Q: What does PET-OMat-S (machine-learned potential) give for La2AuCuAl6 (P4mm)?
A: The V/N is 20.4 Å^3/atom.

Q: What does EAM (force field) give for cubic TiMg (Pm-3m, #221)?
A: The V/N is 19.6 Å^3/atom.

Task: estimate the LDA result for hexagonal SnGe₂Si₃C₆ (P-62m, #189).
Answer: V/N 14.9 Å^3/atom

Q: What does PBEsol give for monoclinic Cs₄As₃Cl₃ (Cm, #8)?
A: The V/N is 40.1 Å^3/atom.

Task: estimate the SevenNet-l3i5 (machine-learned potential) result for cubic S (sulfur) (Pm-3m, #221).
Answer: V/N 17.0 Å^3/atom
When S (Fddd) is measured, the volume is 26.15 Å³/atom (293 K, diffraction).

Task: estimate the r²SCAN result for orthorhombic TlVO₃ (thallium metavanadate) (Pbcm, #57).
Answer: V/N 16.7 Å^3/atom

Q: What does CHGNet 0.3.0 (machine-learned potential) give for rhombohedral ordered PbSe₀.₅Te₀.₅ (R-3m, #166)?
A: The V/N is 32.7 Å^3/atom.

Q: What does PET-OMAD-S (machine-learned potential) give for monoclinic InAl₃As₃P (Cm, #8)?
A: The V/N is 23.4 Å^3/atom.

Task: estimate the PBE result for rutile zinc fluoride.
Answer: V/N 12.2 Å^3/atom
In experiments on ZnF2 (P42/mnm), the volume is 11.56 Å³/atom (293 K, diffraction).

Task: estimate the MACE-MPA-0 (machine-learned potential) result for cubic ordered Al₀.₂₅In₀.₇₅As (P-43m, #215).
Answer: V/N 28.0 Å^3/atom

Q: What does PBEsol give for rhombohedral KYF₄ (potassium yttrium tetrafluoride) (R-3m, #166)?
A: The V/N is 15.7 Å^3/atom.
When KYF4 (P32) is measured, the volume is 15.83 Å³/atom (293 K, diffraction).

Q: What does PBE give for HfTa2C3 (Immm)?
A: The V/N is 11.6 Å^3/atom.

Q: What does SevenNet-0 (machine-learned potential) give for rhombohedral CuIrO₃ (R-3c, #167)?
A: The V/N is 10.7 Å^3/atom.

Q: What does r²SCAN give for hexagonal diamond silicon?
A: The V/N is 20.2 Å^3/atom.
In the lab, Si (Fd-3m) shows a volume of 20.02 Å³/atom (diffraction).

Q: What does PBE give for orthorhombic WVO₄ (Cmmm, #65)?
A: The V/N is 10.8 Å^3/atom.

Task: estimate the MACE-MPA-0 (machine-learned potential) result for Mg5CdSe4S2 (Cm).
Answer: V/N 26.3 Å^3/atom